| formula | symmetry | system | theory | remark | result | experiment |
|---|---|---|---|---|---|---|
| orthorhombic Ba5Bi3O | Fmmm, No. 69 | neutral missing Ba atom (V_Ba) (12-fold site), 36-atom cell | LDA | - | N(E) within ~0.4 eV of E_F 0.238 states/eV per atom | - |
| hexagonal Pd3Au3Ga2(10-10) | P-62m, No. 189 | 12.2 Å film | PET-MAD-S 1.6 (machine-learned potential) | - | γ_surf 1.3 J/m² | - |
| orthorhombic Ba3Ge4 | Immm, No. 71 | - | PET-MAD-S 1.6 (machine-learned potential) | without LO-TO splitting | top zone-centre optical mode 230 cm^-1 | - |
| tetragonal RuPb2 | I4/mcm, No. 140 | - | PBEsol | - | K_0 107 GPa | - |
| monoclinic AlGaNb2O8 | Cm, No. 8 | - | SevenNet-0+D3(BJ) (machine-learned potential) | - | isotropic shear modulus μ (Hill approximation) 61.44 GPa; polycrystalline Young's modulus (Hill) 164.7 GPa; maximum zone-centre vibrational frequency of the computational cell 909.5 cm^-1; ΔH_mix relative to GaNbO4 (C2/m) and AlNbO4 (C2/m) 3.709 meV per atom; VRH Poisson's ratio 0.340; polycrystalline longitudinal sound velocity 7.444 km/s | - |
| tetragonal Pt2Sn(1 0 0) | I4/mmm, No. 139 | 9.8 Å film | r2SCAN+SOC | doubtful: it includes the strain energy of another functional's geometry | γ_surf 1.4 J/m² | - |
| monoclinic FePdNi4(1 1 0) | C2/m, No. 12 | 6.4 Å film | PBEsol | - | γ_surf 2.6 J/m² | - |
| orthorhombic Mn6Co5Ga(0 1 0) | Cmmm, No. 65 | 18.1 Å film | HSE06 | doubtful: it includes the strain energy of another functional's geometry | γ_surf 1.7 J/m² | - |
| CaZrTeO6 | P312 | N substituting for O, 1 in 18 | PBEsol | - | total magnetization of the cell 1 μ_B; maximum local spin moment 0.669 μ_B | - |
| Mg3CdZn2Se6 | Cm | neutral Mg vacancy (site 1 of 3), 36-atom cell | PBEsol | doubtful: the moment doesn't fit the electron count, so bands are partly filled on this k-mesh | total magnetization of the cell 1.25 μ_B; maximum local spin moment 0.180 μ_B | - |
| monoclinic MnRhCl6 | C2, No. 5 | sheet, 1 layer | LDA | - | total magnetic moment per atom 0.5 μB per atom | - |
| cubic Sr2Rh(1 1 0) | Fm-3m, No. 225 | 10.2 Å film | r2SCAN | - | mean NN distance 3.011 angstrom; vertical distance between the film's topmost and bottommost nuclei 7.833 angstrom; shortest interatomic contact 2.944 angstrom | - |
| orthorhombic CdGaNO | Pca2_1, No. 29 | Hg substitutional on Ga (Hg_Ga), 1 in 8 | LDA | - | total magnetization of the cell 1 μ_B; maximum local spin moment 0.484 μ_B | - |
| monoclinic MgCd2HgS4 | Pm, No. 6 | neutral H interstitial defect (H_i), 32-atom cell, from the pure elements | AM05 | doubtful: it includes the strain energy of another functional's geometry | formation energy E_f 1.2 eV | - |
| tetragonal UPTe | I4/mmm, No. 139 | - | r2SCAN | - | N(E) within ~0.4 eV of E_F 0.975 states/eV per atom; spin polarization near E_F 70.59 %; maximum local spin moment 1.956 μ_B | ordered moment = 1.44 μB (for U, 4.2 K, neutron powder diffraction) |
| SrLa5Ag6 | - | (010) film, about 8 Å thick ({110} on the underlying cubic axes) | HSE06 | - | calculated energy gap 0.0 eV | - |
| hexagonal LaPdSi(11-20) | P6_3/mmc, No. 194 | 8.4 Å film | LDA | - | WF 4.0 eV | - |
| monoclinic Cs2Al2P2S | C2/m, No. 12 | - | HSE06 | - | volume per atom 28 A^3/atom | - |
| triclinic Pb2CdS2Se(0 1 0) | P1, No. 1 | 4.2 Å film | r2SCAN+rVV10 | - | EA 3.3 eV | - |
| tetragonal HfRh4NiZn2 | P4/mmm, No. 123 | neutral antisite Ni on the Hf sublattice (Ni_Hf), 32-atom cell | r2SCAN | - | average outward displacement of the defect's nearest neighbors -0.070 angstrom; largest host-atom relaxation distance 0.070 angstrom | - |
| trigonal CoNiCu2 | P3m1, No. 156 | - | r2SCAN+rVV10 | - | N(E) within ~0.4 eV of E_F 0.691 states/eV per atom; spin polarization near E_F -59.58 %; maximum local spin moment 1.976 μ_B | - |
| triclinic Hf2TaS5Te | P1, No. 1 | N substitutional on S (N_S) (site 2 of 5), 1 in 20 | r2SCAN+D3(BJ) | doubtful: the cells may differ in a second way, such as a distortion that only some of them made, so their differences needn't come from the stated change | N(E) within ~0.4 eV of E_F 0.195 states/eV per atom | - |
| triclinic Ba2Sr2Ge2AsSe7 | P1, No. 1 | close pair | HSE06 | - | minimum As–As separation 2.467 angstrom | - |
| monoclinic CuCdAlTe3(0 1 0) | Cm, No. 8 | 6.5 Å film | PBEsol | - | γ_surf 0.4 J/m² | - |
| Ca2CdAs2 | Cmc21 | neutral As vacancy (8-fold site), 30-atom cell, from the pure elements | PBEsol | - | formation energy E_f 2.9 eV | - |
| GeSiO4 | Pc | (010) surface, 7.1 Å film | PBEsol | - | ionisation energy 8.0 eV | - |
| tetragonal BaSr3Sb2O | I4mm, No. 107 | - | PBEsol | - | formation energy -1.6 eV per atom | - |
| monoclinic HfNb2Sn | P2_1/m, No. 11 | - | HSE12s | - | N(E) within ~0.2 eV of E_F 0.644 states/eV per atom | - |
| TiPd2 | - | (001) film, about 9 Å thick, with Au for the outermost Pd | HSE06 | - | calculated energy gap 0.0 eV | - |
| orthorhombic UO3(1 0 0) | P2_12_12_1, No. 19 | 10.4 Å film | r2SCAN+rVV10 | - | γ_surf 1.0 J/m² | - |
| tetragonal Li2Ti2Pt2AlGa | P4mm, No. 99 | - | LDA | - | N(E) within ~0.4 eV of E_F 0.487 states/eV per atom | - |
| trigonal WMoC(10-10) | P-3m1, No. 164 | 7.9 Å film | HSE06 | - | calculated energy gap 0.0 eV | - |